DFT results

hexagonal iron selenide (biaxially strained by +1.5% in the (0001) plane) was studied in DFT-LDA, where its electronic DOS in a window of about ±0.2 eV centered on the Fermi energy equals 1.174 states/eV per atom, its Fermi velocity averaged over the Fermi surface equals 2.898 10⁵ m/s, its spin polarisation in the vicinity of the Fermi level equals -43.03 % and its highest spin moment of any atom equals 2.170 Bohr magnetons. FeMn₂CGa (P4/mmm) was studied in TPSS, where its electronic DOS in a window of about ±0.2 eV centered on the Fermi energy equals 0.886 states/eV per atom, its spin polarisation in the vicinity of the Fermi level equals -21.62 % and its highest spin moment of any atom equals 1.842 Bohr magnetons. TaNb₂N₃ (P6̄m2) was studied in DFT-LDA, where its electronic DOS in a window of about ±0.2 eV centered on the Fermi energy equals 0.097 states/eV per atom. ordered Ta₀.₇₅Nb₀.₂₅C (I4/mmm) (uniaxially strained by -2.25% along [100]) was studied in optB88-vdW, where its electronic DOS in a window of about ±0.2 eV centered on the Fermi energy equals 0.313 states/eV per atom. ordered Ge₁.₅Si₀.₅C (P3m1) (pressure: 3 GPa) was studied in AM05, where its electronic DOS in a window of about ±0.2 eV centered on the Fermi energy equals 0.321 states/eV per atom. Within r2SCAN meta-GGA, orthorhombic osmium diboride is found to have an electronic DOS in a window of about ±0.2 eV centered on the Fermi energy of 0.186 states/eV per atom and a melting point of 2131 K. In experiments on it, the melting point is 2140 K (roughly). Within LDA (VWN), WTaS₂Se₂ (P6̄m2) (+3.38% shear, axes [112̄0] and [0001]) is found to have an electronic DOS in a window of about ±0.2 eV centered on the Fermi energy of 0.459 states/eV per atom. Fe₂Ni₅ (R3̄m) was studied in r2SCAN meta-GGA, where its electronic DOS in a window of about ±0.2 eV centered on the Fermi energy equals 0.962 states/eV per atom, its spin polarisation in the vicinity of the Fermi level equals -71.50 % and its highest spin moment of any atom equals 2.791 Bohr magnetons. Hf₂ZrNb₂N₅ (R3m) was studied in DFT (PBEsol), where its electronic DOS in a window of about ±0.2 eV centered on the Fermi energy equals 0.334 states/eV per atom. Within DFT (PBE), ordered InCl₀.₇₅Br₀.₂₅ (P4/mmm) (same cell size and shape as Ag₄Cl₃Br) is found to have an electronic DOS in a window of about ±0.2 eV centered on the Fermi energy of 0.117 states/eV per atom. MnFeNi6 (P4/mmm) (+1% biaxial strain in the (001) plane, other dimensions held) was studied in DFT (PBEsol), where its electronic DOS in a window of about ±0.2 eV centered on the Fermi energy equals 0.774 states/eV per atom, its spin polarisation in the vicinity of the Fermi level equals -33.30 %, its highest spin moment of any atom equals 3.280 Bohr magnetons, its E(ε) − E(0) equals 2.935 meV atom⁻¹ and its average of the two in-plane principal stresses (tension taken as positive) equals 4.409 GPa. ordered Mg₀.₅Zn₀.₅Te (P4/mmm) was studied in optB88-vdW, where its electronic DOS in a window of about ±0.2 eV centered on the Fermi energy equals 0.372 states/eV per atom and its Fermi velocity averaged over the Fermi surface equals 3.850 10⁵ m/s. Within DFT (PBEsol), Ag₂Li₃F₅ (I4/mmm) (pressure: 3 GPa) (remark: doubtful) is found to have an electronic DOS in a window of about ±0.2 eV centered on the Fermi energy of 0.225 states/eV per atom. TaReS₂Te₂ (P3m1) was studied in r²SCAN+rVV10, where its electronic DOS in a window of about ±0.2 eV centered on the Fermi energy equals 0.760 states/eV per atom. A two-dimensional structure of ordered FeSe₀.₅Te₀.₅ was studied in revPBE (remark: doubtful), where its electronic DOS in a window of about ±0.2 eV centered on the Fermi energy equals 0.371 states/eV per atom and its spin polarisation in the vicinity of the Fermi level equals -30.21 %. Within DFT (PBEsol), a sheet of SnVS4 is found to have an electronic DOS in a window of about ±0.2 eV centered on the Fermi energy of 0.427 states/eV per atom, a spin polarisation in the vicinity of the Fermi level of 64.39 % and a highest spin moment of any atom of 0.734 Bohr magnetons.